compound, symmetry, functional, result, experiment
cyanospinel K2Cd(CN)4, -, BLYP, unit cell dimension a 13.211 Å, a = 12.8 Å (spinel)
alpha-MgH2, "P42/mnm, tetragonal", DFT (PBEsol), unit cell dimension a 4.476 Å; lattice constant c 3.008 Å, "a = 4.503, c = 3.012 Å (α, rutile type)"
Nb2 S11 Tl4, "P-1, triclinic", hybrid DFT (HSE06), unit cell dimension a 8.209 Å; cell length b 9.205 Å; lattice constant c 13.313 Å; unit-cell parameter α 71.96 deg; β angle 88.64 deg; angle between the a and b axes 84.24 deg, -
delafossite LaCuO2, -, BLYP, unit cell dimension a 3.911 Å; lattice constant c 17.251 Å, "a = 3.833, c = 17.092 Å (delafossite)"
Tl2Ba2CaCu2O8, I4/mmm, DFT (PBEsol), unit cell dimension a 3.814 Å; lattice constant c 29.788 Å, "a = 3.855, c = 29.31 Å (Tl-2212, polycrystal, powder X-ray diffraction)"
Sr(OH)2, Pnma, PBE+D3, unit cell dimension a 9.860 Å; cell length b 3.909 Å; lattice constant c 6.001 Å, -
Cl4 W1, "C2/m, monoclinic", MS2, unit cell dimension a 12.557 Å; cell length b 6.440 Å; lattice constant c 8.404 Å; β angle 130.35 deg, "a = 11.782, b = 6.475, c = 8.062 Å (single crystal, single-crystal X-ray diffraction, on the paper's own axes)"
Al1 Ca1 N3 Si1, "Cc, monoclinic", optB88-vdW, unit cell dimension a 9.885 Å; cell length b 5.673 Å; lattice constant c 5.059 Å; β angle 90.13 deg, -
Bi2 Br9 Cs3, "P-3m1, trigonal", DFT (PBE), unit cell dimension a 8.204 Å; lattice constant c 10.113 Å, "a = 7.967, c = 9.842 Å (layered vacancy-ordered perovskite, 300 K, powder XRD)"
xenotime TmPO4, -, SCAN, unit cell dimension a 6.774 Å; lattice constant c 5.932 Å, "a = 6.847, c = 5.994 Å (zircon)"
Mn1 O3 Y1, "P63cm, hexagonal", RPBE, unit cell dimension a 6.218 Å; lattice constant c 11.576 Å, "a = 6.147, c = 11.437 Å (hexagonal ferroelectric, single crystal, 300 K, single-crystal X-ray diffraction)"
B2 ZrCo, -, PBE+D3, unit cell dimension a 3.156 Å, a = 3.196 Å (X-ray diffraction)